tetragonal HfZr₂WO₈ (P4̄m2, No. 115) by DFT-LDA => calculated energy gap 0.0 eV
rhombohedral ordered In₀.₅Ga₀.₅N (R3̄m, No. 166), (112̄0) facet, 6.3 Å film by GGA-PBEsol => calculated energy gap 0.0 eV; vs experiment: In0.5Ga0.5N (alloy, wurtzite, P63mc): band gap = 1.75 eV (film, 295 K, optical absorption)
BC8 Si, (1 1 0) facet, 7.0 Å film, hydrogen-capped by rSCAN => calculated energy gap 1.3 eV; vs experiment: bulk Si (BC8, Ia-3): band gap = 0.03 eV (direct)
tetragonal BaSrZr₂O₆ (P4/mmm, No. 123) by GGA-PBE => calculated energy gap 3.2 eV
MoGeC2 (P3m1) by r²SCAN => calculated energy gap 0.0 eV
orthorhombic IrPtGeSi (Pmc2₁, No. 26), (0 1 0) facet, 12.2 Å film by GGA-PBEsol => calculated energy gap 0.0 eV
NaLiH4N2 (Fdd2) by HSEsol => calculated energy gap 3.6 eV
monoclinic In₅GaAsP₂Sb₃ (Pm, No. 6) by PBE+D4 => calculated energy gap 0.0 eV